DFT results

## SrVF<sub>6</sub> (R-3m, rhombohedral)
v2-sregTM results
magnetic moment per atom: 0.12 μB per atom

## Mn<sub>3</sub>Pt<sub>2</sub>PdNi<sub>2</sub> (Pmmm, orthorhombic)
optB88-vdW results
magnetic moment per atom: 1.58 μB per atom

## ScWFe (Imma, orthorhombic)
GGA-PBEsol results
magnetic moment per atom: 0.17 μB per atom

## Mo<sub>2</sub>Ag<sub>2</sub>CoAl<sub>3</sub> (P4mm, tetragonal)
DFT-LDA results
magnetic moment per atom: 0.21 μB per atom

## Ca2Co3Cd (R-3m), spins 120° order
r²SCAN results
magnetic moment per atom: 0.00 μB per atom

## LuCoGaO4 (Cm), at 12 GPa
r2SCAN+rVV10 results
magnetic moment per atom: 0.00 μB per atom

## Co<sub>6</sub>Pd<sub>5</sub>Ni (Immm, orthorhombic)
GGA-PBEsol results
remark: doubtful: it relaxed to a cell whose proportions differ from the given one's by over 8%
magnetic moment per atom: 1.12 μB per atom

## C2CuN2Se2 (P21/c), on the lattice of C2HgN2Se2
HSE06+D3(BJ) results
magnetic moment per atom: 0.14 μB per atom

## Fe13Ir3 (P4/mmm)
HSE results
magnetic moment per atom: 2.54 μB per atom

## vacancy-ordered double perovskite Rb<sub>2</sub>MoBr<sub>6</sub>
rVV10+U results
magnetic moment per atom: 0.22 μB per atom

## TaFeNi<sub>2</sub> (I4/mmm, tetragonal)
r²SCAN results
magnetic moment per atom: 0.55 μB per atom

## CoAg<sub>2</sub> (I4/mmm, tetragonal)
LDA (VWN) results
magnetic moment per atom: 0.55 μB per atom

## UBiTe (P4/nmm, tetragonal), +2% biaxial strain in the (001) plane
HISS results
magnetic moment per atom: 0.98 μB per atom
expt.: unstrained UBiTe (P4/nmm): saturation moment per atom 0.7333 μB (single crystal, along c, 2 K, VSM magnetisation against field)

## rutile VO<sub>2</sub> (P4<sub>2</sub>/mnm, tetragonal), -2.4% uniaxial strain along [110]
OFR2 results
magnetic moment per atom: 0.33 μB per atom

## GdScO<sub>3</sub> (P6<sub>3</sub>/mmc, hexagonal)
PBEsol+SOC results
magnetic moment per atom: 1.39 μB per atom

## MnRhCoAl (P-42m, tetragonal)
GGA-PBEsol results
magnetic moment per atom: 1.02 μB per atom

## CrIr2Rh (P4/mmm)
revTPSS results
magnetic moment per atom: 0.32 μB per atom

## Mn<sub>2</sub>Zr<sub>2</sub>CSn<sub>2</sub> (I4/mmm, tetragonal)
HSEsol results
magnetic moment per atom: 1.08 μB per atom

## Co<sub>11</sub>Si<sub>5</sub> (Pm-3m, cubic)
r²SCAN results
magnetic moment per atom: 0.86 μB per atom

## CrBiS<sub>2</sub> (C2/m, monoclinic)
HSE12s results
magnetic moment per atom: 0.00 μB per atom

## Cu<sub>3</sub>Co<sub>4</sub>Si (I4/mmm, tetragonal)
DFT-LDA results
magnetic moment per atom: 0.38 μB per atom

## PbMoF<sub>6</sub> (P312, trigonal), +3% uniaxial strain along [0001], other dimensions held
LAK results
magnetic moment per atom: 0.25 μB per atom

## MnTe2 (Cmce)
r2SCAN+rVV10 results
magnetic moment per atom: 1.06 μB per atom

## Y<sub>2</sub>MnZrS<sub>6</sub> (R3, rhombohedral)
r²SCAN results
magnetic moment per atom: 0.50 μB per atom

## Pd<sub>8</sub>Mn (I4/mmm, tetragonal), spins alternating (001) planes
r²SCAN results
magnetic moment per atom: 0.00 μB per atom

## Nb<sub>2</sub>Ir<sub>5</sub>Mn (Amm2, orthorhombic)
BEEF-vdW results
magnetic moment per atom: 0.32 μB per atom

## ScVNO (P4/mmm, tetragonal)
GGA-PBEsol results
magnetic moment per atom: 0.00 μB per atom

## BaCa2CuSi2O8 (P-3m1)
GGA-PBEsol results
magnetic moment per atom: 0.07 μB per atom

## MnTaO<sub>4</sub> (P2/c, monoclinic)
GGA-PBEsol results
magnetic moment per atom: 0.67 μB per atom

## TaTiCo<sub>6</sub> (Pmm2, orthorhombic)
r²SCAN results
remark: doubtful
magnetic moment per atom: 0.88 μB per atom

## Co<sub>7</sub>Ni<sub>5</sub> (Pmm2, orthorhombic), +3% uniaxial strain along [001], other dimensions held
r²SCAN results
magnetic moment per atom: 1.35 μB per atom

## Mn2Al3Ga3 (C222), +2.4% biaxial strain in the (001) plane
DFT-LDA results
magnetic moment per atom: 0.45 μB per atom